Calculated properties

With r2SCAN+U, we obtain for orthorhombic Zn₃Cr₂O₈ [Cmce] a magnetic moment per atom of 0.15 Bohr magnetons per atom.
Calculations on tetragonal Nb₃O₇ [I4/mmm] with r²SCAN (remark: the magnetic order is undecided) yield a magnetic moment per atom of 0.03 Bohr magnetons per atom.
With r2SCAN+rVV10, we obtain for trigonal Y₂Mn₂Te₅ [P3̄] an atomic volume of 32.6 A^3/atom.
With r2SCAN+U, we obtain for rhombohedral BiMoO₃ [R3c] a formation energy from the elements of -1.62 eV atom⁻¹.
Calculations on rhombohedral MoFe [R3̄m] with r²SCAN yield a modulus of rigidity of 80 GPa and a Young's modulus of elasticity of 211 GPa.
With r2SCAN+rVV10, we obtain for orthorhombic BaHfSe₃ [Pnma] an atomic volume of 27.1 A^3/atom.
With r2SCAN+DMFT at 600 K with a fixed double counting, we obtain for cubic Sc₃TiPd₄Sb₄ [P4̄3m] (double counting: fixed, bands: r2scan, kelvin: 600) a share of the density of states projected onto magnetic ions at the poorer gap edge in dynamical mean-field theory (0 if there is no gap or a wide band sets it) of 0.00 %.
With r²SCAN, we obtain for triclinic Cu₂V₆O₁₅ [P1̄] a modulus of rigidity of 43 GPa and a Young's modulus of elasticity of 113 GPa.
Calculations on trigonal HgCd₂BeTe₄ [P3] with r2SCAN+rVV10 yield a formation energy from the elements of -0.37 eV atom⁻¹.
With r2SCAN+U, we obtain for triclinic Na₂FeAlMo₂O₁₀ [P1̄] a largest atomic magnetic moment of 2.61 Bohr magnetons, a saturation magnetization of 0.00 T and an energy change from FM to the most stable non-FM ordering of -2 meV per magnetic atom.
Calculations on tetragonal VSCl [I4₁md] with r2SCAN+rVV10 yield a magnetic moment per atom of 0.67 Bohr magnetons per atom.
Calculations on rhombohedral Zn₂AuInO₄ [R3̄m] with r²SCAN yield an atomic volume of 13.2 A^3/atom.
Calculations on monoclinic FeScO₃ [Cm] with r²SCAN yield an atomic volume of 11.4 A^3/atom.
With r2SCAN+rVV10, we obtain for orthorhombic Ti₂PN [Pnma] a calculated energy band gap of 0.00 eV.
Calculations on the (201) surface of TaMoC [C2/m] with r²SCAN yield a surface energy σ of 2.98 J/m2.
With r²SCAN, we obtain for the Ti₃C₂ MXene (0001) surface [P6₃/mmc] an electron work function of 4.71 eV.
With r2SCAN+rVV10, we obtain for triclinic MgAuO₂(NO₃) [P1̄] (no spin) a ρ_calc of 4.79 g cm⁻³ and a cohesion energy of 4.01 eV atom⁻¹.
With r²SCAN, we obtain for trigonal CaCd₂P₂ [P3̄m1] a formation energy from the elements of -0.72 eV atom⁻¹.
Calculations on Cu5RuO4 [P2/m] with r²SCAN yield a ρ_calc of 6.87 g cm⁻³, an energy relative to competing phases of 146 meV/atom, a cohesion energy of 4.23 eV atom⁻¹ and a Fermi-level density of states of 0.33 per eV per atom.
Calculations on K3BaBi4MnFe7O20 [Pmm2] with r²SCAN yield an atomic volume of 13.1 A^3/atom.
With r²SCAN, we obtain for the (112) surface of Gd2CrNiSi4 [Pmmn] an electron work function of 3.83 eV.
Calculations on CoNi7 [P-6m2] (double counting: fixed, bands: r2scan, kelvin: 600) with r2SCAN+DMFT at 600 K with a fixed double counting yield a share of the density of states projected onto magnetic ions at the poorer gap edge in dynamical mean-field theory (0 if there is no gap or a wide band sets it) of 0.00 % and an average long-lived magnetic moment of the Co atoms from DMFT of 1.10 Bohr magnetons.
Calculations on CuIn2AsSe2 [I-4m2] with HSE06 with spin-orbit coupling yield a calculated energy band gap of 0.39 eV.
Calculations on trigonal Cu₃Al₂₀Sb₂₁ [P3] with r²SCAN yield a ρ_calc of 4.38 g cm⁻³, an energy relative to competing phases of 56 meV/atom and a cohesion energy of 3.30 eV atom⁻¹.
With r2SCAN+U, we obtain for monoclinic YTi₂O₅ [C2/c] a largest atomic magnetic moment of 0.66 Bohr magnetons, a saturation magnetization of 0.00 T and an energy change from FM to the most stable non-FM ordering of -1 meV per magnetic atom.
Calculations on cubic Mn₂WAl [Fm3̄m] with r²SCAN yield a largest atomic magnetic moment of 3.23 Bohr magnetons, a saturation magnetization of 1.05 T, an unsigned degree of spin polarisation at EF of 4 % and an energy change from FM to the most stable non-FM ordering of 117 meV per magnetic atom.
Calculations on monoclinic Cu₇O₃ [P2/m] with r²SCAN yield an atomic volume of 11.1 A^3/atom.
Calculations on tetragonal Sr₄SnO₅ [I4/mmm] with r²SCAN yield a ρ_calc of 4.82 g cm⁻³, an energy relative to competing phases of 349 meV/atom and a cohesion energy of 4.83 eV atom⁻¹.
Calculations on ilmenite sodium niobium oxide with G0W0 with the Bethe-Salpeter equation (from r2SCAN) yield a calculated Eg^opt (G0W0+BSE) of 4.97 eV, a lowest G₀W₀-BSE excitation energy at Q = 0 of 4.97 eV and a calculated exciton binding energy Eb accounted for in the optical band gap of 1.37 eV. Experiment gives NaNbO3 (Pbcm) a band gap of 3.78 eV (295 K, spectroscopic ellipsometry).
With r²SCAN, we obtain for monoclinic HfMo₂O₅ [C2/c] a ρ_calc of 8.28 g cm⁻³, an energy relative to competing phases of 63 meV/atom and a Fermi-level density of states of 0.06 per eV per atom.
Calculations on trigonal CuHfSnO₅ [P3m1] with r2SCAN+rVV10 yield a magnetic moment per atom of 0.00 Bohr magnetons per atom.
With r2SCAN+U, we obtain for monoclinic LaFeF₆ [C2/m] an atomic volume of 13.7 A^3/atom.